Calculated properties

Calculations on tetragonal KMn<sub>2</sub>PS (I4mm) with r2SCAN yield a volume of 21.9 Å³/atom.
With PBE, we obtain for Li5NiN2 (P-3m1) a largest atomic moment of 0.66 μB, a magnetisation of 0.13 T, a size of the spin polarisation at Fermi level of 99 % and a lead of parallel spins over the best other order of 6 meV per magnetic atom.
Calculations on monoclinic CrVO(PO<sub>4</sub>) (C2/c) with r2SCAN yield a formation energy of -2.45 eV/atom.
With r²SCAN+rVV10, we obtain for trigonal KLi<sub>2</sub>WO<sub>3</sub>F<sub>3</sub> (P3) a shear modulus of 21 GPa and a Young's modulus of 52 GPa.
Calculations on triclinic K<sub>4</sub>Ni<sub>3</sub>Mn<sub>5</sub>O<sub>18</sub> (P1) with r²SCAN+U (remark: the magnetic order is undecided) yield a largest atomic moment of 2.50 μB, a magnetisation of 0.09 T and a lead of parallel spins over the best other order of -12 meV per magnetic atom.
With r2SCAN, we obtain for rhombohedral LiBiF<sub>6</sub> (R-3) a formation energy of -2.36 eV/atom.
Calculations on hexagonal LiSnP (P6<sub>3</sub>mc) with HSE06 yield a theoretical least direct gap of 1.33 eV.
Calculations on tetragonal Cs<sub>3</sub>CoCl<sub>5</sub> (I4/mcm) with PBE yield a formation energy of -1.62 eV/atom.
With optB86b-vdW, we obtain for monoclinic ZrBr<sub>2</sub>Cl (C2/m) a formation energy of -1.57 eV/atom.
Calculations on orthorhombic FeCo<sub>2</sub>B (Pnma) with r2SCAN yield a largest atomic moment of 2.79 μB, a magnetisation of 1.70 T, a size of the spin polarisation at Fermi level of 55 % and a lead of parallel spins over the best other order of 167 meV per magnetic atom.
With r2SCAN, we obtain for orthorhombic CoPt<sub>3</sub>O<sub>6</sub> (Cmmm) a density of 11.03 g/cm³, an energy above competing phases of 43 meV/atom and a cohesive energy of 4.64 eV/atom.
With r²SCAN with independent particles and HSE06's gap, where absorption reaches 1 per μm, we obtain for triclinic Sc<sub>4</sub>(SO<sub>3</sub>)(SO<sub>4</sub>)<sub>5</sub> (P1) (gap: HSE06, wavelength: 589, thickness: 500) a photon energy at which absorption reaches 1 per μm of 5.34 eV.
With r2SCAN, we obtain for cubic TiVFeSb (F-43m) a largest atomic moment of 2.68 μB, a magnetisation of 0.72 T, a size of the spin polarisation at Fermi level of 6 % and a lead of parallel spins over the best other order of 47 meV per magnetic atom.
Calculations on SrNbO2N (Ima2) (no spin) with r²SCANh yield a volume of 13.4 Å³/atom.
With PBEsol with Hubbard-I f levels, we obtain for tetragonal KEu<sub>2</sub>InS<sub>4</sub> (I-42m) a theoretical gap in the Hubbard-I limit, where it is zero or a 4f level sets it of 2.0 eV.
Calculations on tetragonal EuMgSiO<sub>4</sub> (I-4) with r2SCAN yield a density of 4.65 g/cm³, an energy above competing phases of 118 meV/atom and a cohesive energy of 5.89 eV/atom.
Measurements on Ca3BN3 (P4/mmm) find a volume of 14.78 Å³/atom (diffraction). Calculations on tetragonal Ca<sub>3</sub>BN<sub>3</sub> (P4/mmm) with r²SCANh yield a volume of 14.6 Å³/atom.
Calculations on Pb8FeSi6O21 (C2/c) with r²SCAN+U+rVV10 (remark: the magnetic order is undecided) yield a largest atomic moment of 3.51 μB and a magnetisation of 0.08 T.
Calculations on monoclinic LaPBr (C2/m) with r²SCAN+rVV10 yield a formation energy of -1.74 eV/atom.
As measured, KFeF4 (Pmn21) has a volume of 15.11 Å³/atom (diffraction). With r2SCAN, we obtain for KFeF4 (Cmc21) a volume of 14.8 Å³/atom.
Calculations on tetragonal LiInO<sub>2</sub> (I4<sub>1</sub>/amd) with r2SCAN yield a shear modulus of 61 GPa and a Young's modulus of 155 GPa.
With r2SCAN, we obtain for tetragonal Sr<sub>2</sub>Mn<sub>2</sub>CuAs<sub>2</sub>O<sub>2</sub> (I-4m2) a density of 5.75 g/cm³, an energy above competing phases of -31 meV/atom, a cohesive energy of 4.42 eV/atom and a states at Fermi level of 0.14 per eV per atom.
Calculations on rhombohedral SrCa<sub>2</sub>MoO<sub>6</sub> (R3) with r2SCAN yield a net magnetic moment of 0.00 μB/atom.
Calculations on tetragonal CuHg<sub>2</sub>GaTe<sub>4</sub> (I-42m) with r²SCAN+rVV10 yield a shear modulus of 18 GPa and a Young's modulus of 49 GPa.